Calculated properties

Calculations on NiAs-type PtBi with DFT (PBE) yield a density of states within about 0.2 eV of the Fermi energy of 0.502 states/eV per atom, a mean carrier speed at the Fermi energy of 8.457 10⁵ m/s, a direction-averaged ω_p of 6.978 eV, a basal-plane Drude plasma energy ħω_p of 7.256 eV, a bare c-axis plasma frequency ω_p,c of 6.386 eV and an orientationally averaged ρλ figure of merit of 9.986 10⁻¹⁶ Ω m².
With PET-MAD-S 1.6 (machine-learned potential), we obtain for SnGeO4 in P21/c (biaxial ε_∥ = -1.6%, (001) plane) a minimum optical phonon frequency ω_min at the Γ point (imaginary modes negative) of 61.98 cm-1.
With r2SCAN meta-GGA, we obtain for Ta3N5 in Imm2 (biaxial ε_∥ = -3%, (001) plane) a maximum distance from N to its first-shell neighbors of 2.293 Å and an out-of-plane strain normal to (001) of 1.447 %.
Calculations on CaCu5-type LaCo5 with DFT (PBEsol) yield a magnetic moment of 1.12 Bohr magnetons per atom. Experimentally, it has a saturation moment per atom of 1.21 μB.
Calculations on IrWO5 in Amm2 with MACE-MPA-0 (machine-learned potential) (remark: without LO-TO splitting) yield a highest phonon wavenumber at q = 0 (without LO–TO splitting) of 805 cm-1.
With optB88-vdW, we obtain for wurtzite SiGe a bulk elastic modulus of 71 GPa.
With PET-OMAD-S (machine-learned potential), we obtain for TaMo3N4 in P2/m (remark: without LO-TO splitting) a highest phonon wavenumber at q = 0 (without LO–TO splitting) of 608 cm-1.
Calculations on WTaC2 in P4/mmm with DFT-LDA yield a density of states within about 0.2 eV of the Fermi energy of 0.388 states/eV per atom and a mean carrier speed at the Fermi energy of 8.474 10⁵ m/s.
Calculations on Mg6SSe5 in P3m1 with HSE06+D3(BJ) yield a calculated minimum vertical band gap of 3.624 eV.
Calculations on GeSi2O6 in C2 with GLLB-SC yield a conduction-band effective mass of 0.58 m0.
With DFT (PBEsol), we obtain for HfMoO4 in Cmmm a volume of 11.8 Å^3/atom.
With SevenNet-0 (machine-learned potential), we obtain for B20 RuSi a volume of 13.0 Å^3/atom.
With DFT (PBE), we obtain for cubic HfO2 in Fm-3m a calculated minimum vertical band gap of 3.882 eV. As measured, HfO2 (monoclinic, P21/c) has a smallest direct gap of 5.61 eV (powder, 300 K, diffuse reflectance).
With PBE+D3(BJ), we obtain for Tl2Ga2SSe3 in P3m1 (remark: without LO-TO splitting) a highest phonon wavenumber at q = 0 (without LO–TO splitting) of 267 cm-1.
Calculations on Al2PAs in R3m (-1% uniaxial strain along [1-100]) with DFT (PBEsol) yield a volume of 21.6 Å^3/atom.
Calculations on Co6PtNi in P-6m2 with DFT (PBEsol) yield a magnetic moment of 1.36 Bohr magnetons per atom.
Calculations on anatase-type SnO2 with GW (G0W0 from PBE) yield a calculated E_g of 3.12 eV. Measurements on SnO2 (P42/mnm) find a band gap of 3.5 eV (approximate).
With PBEsol+D3, we obtain for MgCdZn2O4 in Amm2 (biaxial ε_∥ = +2.4%, (001) plane) a calculated minimum vertical band gap of 0.769 eV.
Calculations on SnGeSi2O8 in P1 (under uniaxial strain of +0.8% in the [001] direction) with PET-OMat-S (machine-learned potential) yield a volume of 17.7 Å^3/atom.
Calculations on W2Mo2S7Se in P3m1 (under biaxial strain of -1.5% in the (0001) plane, other dimensions fixed) with GFN1-xTB (tight binding) yield a hole effective mass m_h* harmonically averaged over directions of 0.844 m0, a total energy per atom referenced to zero strain of 5.341 meV per atom and a mean biaxial stress (tension positive) of -3.371 GPa.
Calculations on In2AlP2Sb in P3m1 with SCAN yield a calculated E_g of 0.00 eV.
Calculations on Zr4Co2In5 in P2/m (biaxial ε_∥ = +1.5%, (001) plane) with PET-OMAD-S (machine-learned potential) yield a total energy per atom referenced to zero strain of 3.463 meV per atom and a mean biaxial stress (tension positive) of 2.027 GPa.
Calculations on ZrTiGe2 in Pmmn with DFT (PBEsol) yield a calculated E_g of 0.00 eV.
With DFT (PBE), we obtain for NiCu3Al4 in P4/mmm (+1.5% biaxial strain in the (110) plane, other dimensions held) a calculated E_g of 0.00 eV.
Calculations on Pt2GeSi in Pmn21 (-1.5% uniaxial strain along [010]) with DFT (PBEsol) yield a density of states within about 0.2 eV of the Fermi energy of 0.230 states/eV per atom, a total energy per atom referenced to zero strain of 1.767 meV per atom and a σ_uniaxial (tensile > 0) of -2.296 GPa.
Calculations on InAlPAs in R3m (+2% biaxial strain in the (10-10) plane) with GFN1-xTB (tight binding) yield a total energy per atom referenced to zero strain of 5.259 meV per atom and a mean biaxial stress (tension positive) of 1.816 GPa.
With DFT (PBE), we obtain for Ga3SbAs2 in P3m1 a G_VRH of 33.39 GPa, a polycrystalline Young's modulus (Hill) of 82.87 GPa, a c11 of 100.6 GPa, a c12 of 32.83 GPa, a c13 of 24.68 GPa and a c33 of 114.3 GPa.
Calculations on Li2PtGa in F-43m with r2SCAN meta-GGA yield a density of states within about 0.2 eV of the Fermi energy of 0.322 states/eV per atom and a mean carrier speed at the Fermi energy of 9.107 10⁵ m/s.
With MACE-MPA-0 (machine-learned potential), we obtain for TiSi2O6 in C2 (-3.6% uniaxial deformation along [010], cell otherwise fixed) a total energy per atom referenced to zero strain of 4.460 meV per atom and a σ_uniaxial (tensile > 0) of -2.664 GPa.
With PBE+D3(BJ), we obtain for AlGaN2 in P3m1 a volume of 15.1 Å^3/atom.
With AM05, we obtain for HfWMo2N4 in C2/m (+2% biaxial strain in the (001) plane) a calculated E_g of 0.00 eV.
With PET-OMAD-S (machine-learned potential), we obtain for Pd7Ga3 in C2/m (biaxial ε_∥ = -3%, (001) plane) a volume of 14.0 Å^3/atom.